First-principles data

PET-OMat-S (machine-learned potential) gives Fe5SiZn4 in #123 a polycrystalline shear modulus in the Voigt-Reuss-Hill approximation of 54.70 GPa, a Hill Young's modulus EH of 144.8 GPa, an elastic stiffness c11 of 226.4 GPa, an elastic stiffness c12 of 84.41 GPa, an elastic stiffness c13 of 120.9 GPa and an elastic stiffness c33 of 143.2 GPa.
DFT (PBEsol) predicts that YTaN2O in P4mm (at 10 GPa) has an elastic stiffness c13 of 144.4 GPa, an elastic stiffness c33 of 262.3 GPa, an elastic stiffness c44 of 43.33 GPa, a polycrystalline Poisson's ratio ν (Hill average) of 0.344, a vL (polycrystal) of 5.934 km s⁻¹ and a S-wave velocity of the polycrystalline material of 2.897 km s⁻¹.
rev-vdW-DF2 gives ordered TiWS0.5Se3.5 in #156 a D(E) averaged from about 0.4 eV below to about 0.4 eV above EF of 0.307 states/eV per atom.
DFT-LDA predicts that Sc2S3 in R-3m has an average volume per atom of 20.9 Å3/atom.
r2SCAN meta-GGA gives Cd5S2Te4Zn in #8 ((001) biaxial strain, ε = +3%) a reciprocal of the direction-averaged inverse hole effective mass of 0.315 m_e and a mean in-plane stress (negative in compression) of 2.316 GPa.
r2SCAN meta-GGA predicts that Ba5S6Sn in #12 ((100) biaxial strain, ε = -3%) has a calculated minimum direct energy gap of 2.251 eV.
rSCAN gives TlVF8 in Amm2 (+2% uniaxial strain along [001]) (remark: doubtful) a reciprocal of the direction-averaged inverse hole effective mass of 0.909 m_e.
r2SCAN meta-GGA predicts that CoNiCuAl2 in P3m1 (at 6 GPa) has a ΔV/V0 of -3.617 %.
HSE06 hybrid DFT predicts that GeSi2 in #164 ((0001) biaxial strain, ε = -1.2%) has an a-axis lattice constant of 3.834 Å, a lattice parameter c of 19.31 Å, a density of 3.481 g cm⁻³, a mean NN distance of 2.361 Å, a minimum first-shell distance around Ge of 2.366 Å and a longest Ge–neighbour distance in the first coordination sphere of 2.455 Å.
Experiment gives unstrained GeRh (Pnma) a band gap of 0 eV (a metal, no gap). r2SCAN+rVV10 gives B31 GeRh (shear strain of +1.5% between the [010] and [001] directions) a calculated bandgap energy of 0.00 eV.
SCAN gives BaCl4Sn in #123 an average volume per atom of 29.9 Å3/atom.
HSEsol gives infinite-layer LaNiO2 (5 GPa) an average volume per atom of 12.4 Å3/atom.
MS-B86bl gives BiCu2In2Sb in #115 (remark: doubtful: it includes the strain energy of another functional's geometry) an E_f of 0.04 eV/atom.
HSE06 hybrid DFT gives MnCo3 in P63/mmc an average volume per atom of 13.0 Å3/atom.
optB86b-vdW gives Cu4CoSn2S7 in C2 (remark: not the ground state; doubtful: it includes the strain energy of another functional's geometry) an E_f of -0.41 eV/atom.
DFT (PBEsol) predicts that Co4MnTi in #216 has a vL (polycrystal) of 6.207 km s⁻¹, a S-wave velocity of the polycrystalline material of 3.369 km s⁻¹ and a θD from elastic constants of 494.1 K.
r2SCAN meta-GGA gives IrNi7 in #225 a magnetic moment per atom of 0.73 μB/atom.
DFT-LDA predicts that Rb2TeSeS4 in P1 has a calculated bandgap energy of 1.26 eV.
r2SCAN meta-GGA gives BiO6Sr3 in #148 (-1% uniaxial strain parallel to [0001]) a ⟨ε⊥⟩ of 0.197 %.
DFT (PBEsol) predicts that cubic Hf3N4 in #220 (+2.4% uniaxial strain parallel to [111]) has an average electron effective mass of 0.38 m_e.
PET-OMat-S (machine-learned potential) gives Co2Ni5W5 in #12 a lowest ω_opt(Γ) (< 0 if imaginary) of 91.75 cm⁻¹.
HLE16 gives HgMn2Zn2STe4 in P1 a magnetic moment per atom of 1.00 μB/atom.
DFT (PBEsol) predicts that Co3FeMnNi3 in #66 ((001) biaxial strain, ε = -1%) has an average volume per atom of 10.5 Å3/atom.
r2SCAN+D3(BJ) predicts that C38H22 in P21/c (at 1 GPa) has a calculated minimum direct energy gap of 1.446 eV.